Computed values

Formula, Symmetry, System, Method, Remark, Result, lab value
HfSn2S6, P-3m1, -, HSE06+D3(BJ), -, computed widest gap in the density of states around E_F 2.023 eV; computed energy gap between occupied and unoccupied states 2.023 eV, -
In8Ga4Sb9P3, Fmm2, -, HISS+SOC, -, computed energy gap 0.53 eV, -
Co4 Ga3 Zn1 (10-10) surface, R-3m, 5.8 Å film, DFT (PBEsol), -, E_vac − E_F 4.59 eV, -
Mg4ZrNb3N8, R-3m, "neutral Nb vacancy, 32-atom cell, from the pure elements", DFT (PBEsol), -, formation enthalpy 5.34 eV, -
La1 Mg8 Sb6 (10-11) surface, R-3, 13.3 Å film, r2SCAN+SOC, doubtful: it includes the strain energy of another functional's geometry, surface formation energy 0.63 J m-2, -
Pt8 V1, I4/mmm, "Ti_{Pt} (next to 10 Pt and 2 V), 1 in 24", DFT (r2SCAN), doubtful: it includes the strain energy of another functional's geometry, energy of substitution -3.16 eV, -
Hf4 S5 Se1 Te2, Pm, "two-dimensional crystal, 1 layer", SCAN+rVV10, doubtful, E_vac − E_VBM 5.13 eV, -
Al1 Ga2 P3, Pm, "V_{Ga}^× (site 4 of 4), 24-atom cell", DFT (r2SCAN), -, average nearest-neighbor outward relaxation at the defect site -0.002 Å; maximum atomic displacement in the host lattice 0.094 Å, -
CuRh2O4, Fd-3m, -, r2SCAN+D3(BJ), -, electronic DOS in a window of about ±0.4 eV centered on the Fermi energy 0.683 states/eV per atom; spin polarization near the Fermi level -45.38 %; highest spin magnetic moment among all atomic sites 0.369 μB, "CuRh2O4 (tetragonally distorted spinel, I41/amd): ordered moment 0.56 μB (powder, for Cu, 4 K, neutron scattering)"
Ni3 Rh1 (111) surface, Pm-3m, 8.2 Å film, r2SCAN+rVV10, doubtful, electronic DOS in a window of about ±0.2 eV centered on the Fermi energy 1.095 states/eV per atom; orbital magnetic moment of the most magnetic element 0.062 μB, -
Fe1 Si1 Ti1 (010) surface, Pnma, 5.8 Å film, hybrid DFT (HSE06), -, computed energy gap 0.00 eV, -
Na4 O5 U1 (001) surface, I4/m, 6.9 Å film, TASK, -, E_vac − E_VBM 3.65 eV, -
Ga2 Ir2 Mg1 Sc1 (11-20) surface, P-3m1, 4.3 Å film, hybrid DFT (HSE06), -, computed energy gap 0.00 eV, -
Hf2 Sc1 Zr4 (11-20) surface, R-3m, 7.9 Å film, DFT (PBEsol), -, electronic DOS in a window of about ±0.2 eV centered on the Fermi energy 1.192 states/eV per atom, -
211 MAX phase V2AlC, -, "Cd_{Al}, 1 in 8", HSEsol, -, electronic DOS in a window of about ±0.4 eV centered on the Fermi energy 0.410 states/eV per atom, -
Co1 Sn2, I4/mcm, "Zn_{Co}, 1 in 8", PET-OMat-S (machine-learned potential), -, energy of substitution 0.50 eV, -